Simulation summary

PtSeTe [P3m1, trigonal]; rev-vdW-DF2; density of states within about 0.2 eV of the Fermi energy: 0.460 states/eV per atom
CoNi4Ag3 [P4mm]; PET-OMat-S (machine-learned potential); formation enthalpy: 0.21 eV atom⁻¹
Co₄Ga [I4/m, tetragonal], -1.2% biaxial strain in the (001) plane; GGA-PBEsol; cell length a: 5.480 Å; cell length c: 3.574 Å; mass per unit volume: 9.454 g/cc; average nearest-neighbor distance ⟨dNN⟩: 2.406 Å; d_min(Ga–first shell): 2.470 Å; first-shell Ga bond distance (max.): 2.495 Å
Mn₄C [Pm3̄m, cubic], on the lattice of Mn4N; HSE; net magnetic moment μ: 3.14 μ_B/atom
Hf2Zr2S7Se [P3m1], -1% uniaxial strain along [0001]; rev-vdW-DF2; effective mass of electrons: 0.62 m_0
C₆H₁₆O₁₄ [P1̄, triclinic]; rVV10; effective mass of electrons: 0.67 m_0
ReW₃Se₇Te [P3m1, trigonal]; SCAN; density of states within about 0.4 eV of the Fermi energy: 0.186 states/eV per atom
Mn₃Fe₄Co [P2/m, monoclinic]; BEEF-vdW; density of states within about 0.2 eV of the Fermi energy: 1.293 states/eV per atom; spin polarization near the Fermi level: 38.95 %; maximum local spin moment: 2.273 μ_B
V2Ir3Zn [P4/mmm], at 1.5 GPa; PET-MAD-S 1.6 (machine-learned potential); mean atomic volume: 13.6 Å³/atom
Ga₂S₂Te [Immm, orthorhombic]; GGA-PBEsol; formation enthalpy: -0.35 eV atom⁻¹
B₂AsN [P4̄m2, tetragonal]; r²SCAN; theoretical smallest direct gap: 0.466 eV
Ti₃FeAl₄ [P4/mmm, tetragonal], on the lattice of Mn3FeAl4; GGA-PBEsol; theoretical electronic band gap: 0.00 eV
ordered Hf₀.₆Ti₀.₄Se₁.₄Te₀.₆ [P3m1, trigonal]; HSE; density of states within about 0.4 eV of the Fermi energy: 0.211 states/eV per atom
ordered Sn₀.₅Ge₀.₅C₂ [Cm, monoclinic]; RPA@r2SCAN; formation enthalpy: 0.82 eV atom⁻¹
BeCd₄S₅ [I4̄, tetragonal], +2.25% biaxial strain in the (001) plane, other dimensions held; HSE; average nearest-neighbor distance ⟨dNN⟩: 2.368 Å; d_min(Be–first shell): 2.173 Å; first-shell Be bond distance (max.): 2.173 Å
Ca2Cu2Cr2TeS5 [Pm]; r²SCAN; net magnetic moment μ: 0.50 μ_B/atom
NbBSe [R3̄m, rhombohedral]; HSE; theoretical electronic band gap: 0.00 eV
TaRh5 [Cmmm], +0.5% biaxial strain in the (010) plane; GGA-PBEsol; mean atomic volume: 14.1 Å³/atom
BiSb3P4Se4 [P1]; rVV10 (remark: doubtful); hole conductivity effective mass (directional harmonic mean): 0.582 m_0
FePt₃Ni₁₂ [P4/mmm, tetragonal], at 8 GPa; GGA-PBEsol; mean atomic volume: 11.0 Å³/atom
TmMn₆GaGe₅ [P6mm, hexagonal]; GGA-PBE; formation enthalpy: -0.28 eV atom⁻¹
SrCu2GeSe4 [P3221]; GGA-PBEsol; energy at which optical absorption first reaches 10 per micrometre: 1.456 eV; reflectance (589 nm): 31.23 %; 589 nm refractive index: 3.059; 193 nm refractive index: 1.883; k (193 nm): 2.008
Sc4ZnC2Pb [P-6m2]; LAK; density of states within about 0.2 eV of the Fermi energy: 0.581 states/eV per atom
Cd₂LaInSi [I4mm, tetragonal]; PET-MAD-S 1.6 (machine-learned potential) (remark: without LO-TO splitting); highest-frequency Γ mode without LO–TO splitting: 301 cm-1
Sn₂TiO₄ [P4₂/mbc, tetragonal], +1.5% uniaxial strain along [110]; r²SCAN; strain averaged over the two transverse directions: -0.283 %
TaGe₂ (tantalum digermanide) [Pnma, orthorhombic]; HSE; density of states within about 0.4 eV of the Fermi energy: 0.360 states/eV per atom
PdAu₃Ga₆ [P3m1, trigonal], at 16 GPa; MS-PBEl; density of states within about 0.2 eV of the Fermi energy: 0.261 states/eV per atom
C₂H₉N₁₁O₈ [C2/c, monoclinic], at 2 GPa; PET-OMAD-S+D3(BJ) (machine-learned potential); mean atomic volume: 8.3 Å³/atom [measured: C2H9N11O8 (C2/c) at ambient pressure: volume 9.18 Å³/atom (100 K, diffraction)]
Sr2Rh2Fe [Immm]; r²SCAN (remark: not the ground state; doubtful: it includes the strain energy of another functional's geometry); formation enthalpy: -0.15 eV atom⁻¹
BeCu₂GeSe₄ [I4̄, tetragonal]; r²SCAN; formation enthalpy: -0.46 eV atom⁻¹
ordered Nb₃In₀.₂₅Al₀.₇₅ [Pmmm, orthorhombic], +1.5% uniaxial strain along [010]; r²SCAN; E_strained − E_unstrained: 1.804 meV/atom; uniaxial stress (+ tensile, − compressive): 2.733 GPa
MgPbZn₂Se₂S₂ [Cm, monoclinic]; HISS+SOC; effective mass of electrons: 0.27 m_0